Simulation summary

In the lab, Y (P63/mmc) at ambient pressure shows a volume of 33.18 Å³/atom (diffraction). hcp Y [P6$_3$/mmc] (under 4 GPa) was studied in PET-OMAD-S (machine-learned potential), where its volume equals 28.4 Å³/atom.